Simulation summary

[DFT (r2SCAN)] Er1 I1 Se1 (Pmmn, #59): electron effective mass in the lightest direction = 0.68 m₀, electron effective mass in the heaviest direction = 1.81 m₀, DOS effective mass of electrons mde = 2.17 m₀, splitting between the lowest and next conduction bands at the conduction band minimum = 0.04 eV, minimum energy separation to the next conduction band for states near the CBM = 0.00 eV, mh* along the lightest direction = 0.65 m₀
[DFT (r2SCAN)] CsN3 (caesium azide) (C2/m, #12): ρ = 3.43 g/cm3, cohesive energy (E_coh) = 3.93 eV/atom; vs expt.: CsN3 (I4/mcm): density 3.5 g/cm³ (approximate)
[DFT (PBEsol)] B4 Ga1 Ta3 (P-6m2, #187): room-temperature resistivity = 11.1 μΩ-cm
[DFT (r2SCAN)] Na3RhSi (P4/mmm): ρ = 2.50 g/cm3, E_hull (compound itself excluded from the hull) = 7 meV atom⁻¹, cohesive energy (E_coh) = 3.02 eV/atom, density of states at the Fermi energy = 0.36 per eV per atom
[hybrid DFT (HSE06)] H1 Mg1 Sb1 Sr1 (P3m1, #156): mean atomic volume = 23.4 Å^3/atom
[DFT (r2SCAN)] BaZnO2 (barium zinc oxide) (P3121, #152): max. k_t² = 3.2 %, d33,max = 11.4 pC/N, largest e33 over all crystal orientations = 0.73 C m⁻², max. clamped-film piezoelectric constant e31,f = 1.14 C m⁻², g33,max = 85.1 mV m/N, (e31,f²/ε)_max = 10.9 GPa
[DFT (PBEsol)] Ge1 Li1 Ru1 Ti1 (F-43m, #216): ω_log = 20.2 meV, λL (clean limit) = 69 nm, intrinsic coherence length ξ0 = 12 nm, Fermi-surface variation of the superconducting energy gap Δ = 41 %, λ⟨ω²⟩ = 524 meV², μ₀H_c(0 K) = 286 mT
[linear response in PBEsol] As3 Li2 Mg3 (I-4m2, #119): λep = 0.56
[DFT (r2SCAN)] Ba1 Li1 Na1 Zn1 (P4mm, #99): ρ = 3.07 g/cm3, E_hull (compound itself excluded from the hull) = 97 meV atom⁻¹, cohesive energy (E_coh) = 1.56 eV/atom, density of states at the Fermi energy = 0.36 per eV per atom
[r2SCAN+U+rVV10] MnBr2 (manganese dibromide) (Fd-3m, #227): calculated direct gap Eg^dir = 3.66 eV; vs expt.: MnBr2 (P-3m1): band gap 4.4 eV (film, 1 layer, 1.7 K, scanning tunnelling spectroscopy)
[DFT (r2SCAN)] αII-oxovanadium(V) phosphate: net spin moment = 0.00 μB per atom
[hybrid DFT (HSE06)] BaLaO(BO3) (P-6m2): calculated E_gap = 4.53 eV